rhombohedral SmZn3N3 (#160) by r2SCAN (remark: 4f levels left out) → theoretical minimum vertical gap between the valence and conduction bands 0.89 eV
monoclinic K5Ni2O6 (#8) by r2SCAN → theoretical minimum vertical gap between the valence and conduction bands 0.09 eV
cubic GdPdBi (#216) by HSE06 → theoretical minimum vertical gap between the valence and conduction bands 0.50 eV; vs experimental value: band gap = 0.07 eV (polycrystal, thermal activation of resistivity above room temperature)
TlY2Cl7 (R-3) by HSE06 → theoretical minimum vertical gap between the valence and conduction bands 5.06 eV, mass density 3.30 g/cm^3, formation energy with respect to competing phases 56 meV per atom; vs experimental value: TlY2Cl7 (phase not stated): density = 3.77 g/cm³ (single crystal, 5% Ce-doped)